CuBSSe in Cc, no. 9 | DFT (PBEsol) | hole mass (harmonic mean over directions): 0.350 m_e | shear modulus (Hill average): 58.96 GPa | Young's modulus (Hill average): 150.8 GPa | median energy of the optical transitions: 4.814 eV | Poisson's ratio (Hill average): 0.279
Zn2Ga2O5 in P-3m1, no. 164 | r2SCAN+rVV10 | volume: 10 Å³ per atom
CaK2H4 in I4/mmm, no. 139 | TPSS | energy of formation: -0.4 eV per atom
PdPtB in P2/m, +1.5% biaxial strain in the (001) plane | HSE06 hybrid DFT | volume: 13 Å³ per atom
In3Cr2Hf3 in Immm, no. 71 | MACE-MPA-0 (machine-learned potential) (remark: not the ground state; doubtful: it relaxed to a cell whose proportions differ from the given one's by over 8%) | lowest optical phonon at the zone centre (negative if imaginary): 83.03 cm⁻¹
SiO2 (silica) in Cc, no. 9, (001)-plane biaxial strain: +1.5% | DFT (PBEsol) | energy relative to the unstrained cell: 0.800 meV/atom | mean in-plane stress, positive in tension: 0.843 GPa
2H-CuScO2, +3.6% [1-100]/[11-20] shear strain | r2SCAN meta-GGA | energy relative to the unstrained cell: 3.931 meV/atom | shear stress: 2.715 GPa
Co3Pd2Mn in C2/m, no. 12 | HSE06 hybrid DFT | net moment: 1.8 μB per atom
CuPdPtCo in P4mm, no. 99, FM configuration | rev-vdW-DF2 | net moment: 0.6 μB per atom
W3Se3S2Te in Cm, no. 8, +6.75% [100]/[010] shear strain | vdW-DF3-opt1 | hole mass (harmonic mean over directions): 0.900 m_e
BiInSe2 in C2/c, no. 15 | r2SCAN meta-GGA | density of states within about 0.2 eV of the Fermi level: 0.180 states/eV per atom
CuBaGe2 in R-3m, no. 166 | r2SCAN meta-GGA | theoretical band gap: 0.0 eV
Zn5Cd2S4Se3 in R3m, no. 160 | HSE06 hybrid DFT | energy of formation: -0.8 eV per atom
Al2Pd in Fm-3m, no. 225, (110)-plane biaxial strain: -1.5% | SevenNet-l3i5 (machine-learned potential) | volume: 17 Å³ per atom
C6H4F8N2O6 in P-1, no. 2, P = 2 GPa | rVV10 (remark: doubtful: the cell isn't fully relaxed) | volume: 10 Å³ per atom [measured: C6H4F8N2O6 (P-1) at ambient pressure: volume = 11.69 Å³/atom (293 K, diffraction)]
AgSbF6 in Fm-3m | SCAN (remark: doubtful: it includes the strain energy of another functional's geometry) | energy of formation: -2.2 eV per atom
Li2TeS4 in I-42m | r2SCAN meta-GGA (remark: doubtful: it includes the strain energy of another functional's geometry) | energy of formation: -0.5 eV per atom
RbAsS3 in Immm | PET-MAD-S 1.6 (machine-learned potential) | lowest optical phonon at the zone centre (negative if imaginary): 27.40 cm⁻¹
Si5C3 in P-4m2, on the lattice of Ge5C3 | DFT (PBEsol) | density of states within about 0.2 eV of the Fermi level: 0.254 states/eV per atom
BiCsSSe in R3m, no. 160 | PET-OMat-S (machine-learned potential) | energy of formation: -0.8 eV per atom
SnAlCo in Pnma, no. 62, keeping the CoAlGe lattice | r2SCAN meta-GGA | mean distance to the nearest neighbour: 2.387 Å | mean distance from the Sn site to its 10 nearest neighbours: 2.686 Å
TiNb3S8 in P-3m1 | r2SCAN+D3(BJ) | density of states within about 0.4 eV of the Fermi level: 0.495 states/eV per atom
C3H9ClSn in P21/m, no. 11 | r2SCAN+D3(BJ) | lattice constant a: 6.061 Å | lattice constant b: 7.791 Å | lattice constant c: 6.858 Å | density: 2.043 g/cm³ | mean distance to the nearest neighbour: 1.259 Å | β of the conventional cell: 90.18 °
YRhH6 in R-3m | PET-OMat-S (machine-learned potential) | shear modulus (Hill average): 37.34 GPa | Young's modulus (Hill average): 94.09 GPa | elastic constant C11: 135.3 GPa | elastic constant C12: 33.86 GPa | elastic constant C13: 35.33 GPa | elastic constant C33: 110.7 GPa